DFT results

RhNiAl2 (space group P4/mmm) by SevenNet-0 (machine-learned potential) (remark: without LO-TO splitting) -> highest zone-center phonon 372 cm⁻¹
Hf1 Si4 Ti1 Zr2 (space group Pmm2, orthorhombic) by PET-MAD-S 1.6 (machine-learned potential) (remark: without LO-TO splitting) -> highest zone-center phonon 375 cm⁻¹
Cs2 F1 I1 (space group R-3m, rhombohedral), at 3 gigapascals by DFT-PBE -> lattice constant a 4.504 Å, lattice constant c 24.28 Å, density 4.807 g/cm³, mean distance to the nearest neighbour 3.164 Å, shortest distance from Cs to its first shell of neighbours 3.008 Å, longest distance from Cs to its first shell of neighbours 3.008 Å
ZrPtS4 (space group C2/m) by PET-OMat-S+D3(BJ) (machine-learned potential) -> formation energy -1.0 eV per atom
InTe, sheet, on the lattice of InSe by DFT-PBEsol -> electron affinity 3.7 eV
Ga4 N1 P3 (space group P-4m2, tetragonal), under +4.5% shear between [100] and [001] by GFN1-xTB (tight binding) -> lowest optical phonon at the zone centre (negative if imaginary) 76.70 cm⁻¹
Al2 Ge1 O7 Si1 (space group Cm, monoclinic) by AM05 -> computed band gap 3.5 eV
MgZn5O6 (space group P3m1), +1% biaxial strain in the (0001) plane by PET-OMat-S (machine-learned potential) -> energy relative to the unstrained cell 1.612 meV/atom, mean in-plane stress, positive in tension 2.096 GPa
Ba2 La1 O6 Ta1 (space group Fm-3m, cubic) by PET-MAD-S 1.6 (machine-learned potential) -> volume 16 Å³ per atom
Na3NbS4 (space group P-43m) by DFT-PBEsol -> density 1.494 g/cm³, mean distance to the nearest neighbour 2.479 Å, lattice constant a 6.857 Å, mean distance from the Nb site to its 4 nearest neighbours 2.276 Å
Br3 Cs2 I3 Zr1 (space group R3m, rhombohedral) by TPSS (remark: doubtful) -> electron effective mass 1.53 electron masses
Pt1 Sc1 Sn2 (space group P4/mmm, tetragonal) by MACE-MPA-0 (machine-learned potential) -> formation energy -0.6 eV per atom
calcium fluoride (space group P4_2/mnm, tetragonal) by PBE+U -> static dielectric constant 7; vs lab value: CaF2 (Fm-3m): static permittivity = 6.64 (303 K)
ordered NiGe0.5Si0.5 (space group P2_1, monoclinic) by DFT (r2SCAN) -> formation energy -0.2 eV per atom
C1 Mo4 P2 (space group P-62m, hexagonal) by DFT-PBE -> formation energy -0.4 eV per atom
ordered Hg0.25Mg0.75S (space group P3m1, trigonal) by DFT-PBE -> bulk modulus 54 GPa
ordered ZnSe0.5Te0.5 (space group P3m1, trigonal), (10-10) plane strained biaxially by +2% by PET-OMAD-S (machine-learned potential) -> energy relative to the unstrained cell 6.232 meV/atom, mean in-plane stress, positive in tension 1.952 GPa
LiCO2 (space group P21/c) by DFT-PBEsol (remark: doubtful) -> electron effective mass 2.60 electron masses
Al1 Cr2 Nb1 Te6 (space group R3, rhombohedral) by PET-OMat-S (machine-learned potential) -> bulk modulus 37 GPa
Mg1 S1 Se1 Zn1 (space group P3m1, trigonal), (0001) plane strained biaxially by -1.5% by TASK -> hole mass (harmonic mean over directions) 0.711 m_e
aluminum antimonide (space group F-43m, cubic), (001) plane strained biaxially by -1.5% by SevenNet-l3i5+D3(BJ) (machine-learned potential) -> energy relative to the unstrained cell 2.003 meV/atom, mean in-plane stress, positive in tension -0.732 GPa
body-centered cubic niobium metal by r2SCAN+D3(BJ) -> volume 18 Å³ per atom; vs lab value: volume = 17.98 Å³/atom (diffraction)
zirconium(IV) sulfide (space group Fm-3m, cubic) by PET-MAD-S 1.6 (machine-learned potential) -> formation energy -1.5 eV per atom; vs lab value: ZrS2 (hexagonal, P-3m1): formation enthalpy = -577.4 kJ/mol (298 K)
ordered Ga0.75Al0.25P (space group P3m1, trigonal), under uniaxial strain of -1% in the [0001] direction by DFT-PBEsol -> lattice constant a 3.846 Å, lattice constant c 12.52 Å, density 3.728 g/cm³, mean distance to the nearest neighbour 2.351 Å, shortest distance from P to its first shell of neighbours 2.349 Å, longest distance from P to its first shell of neighbours 2.362 Å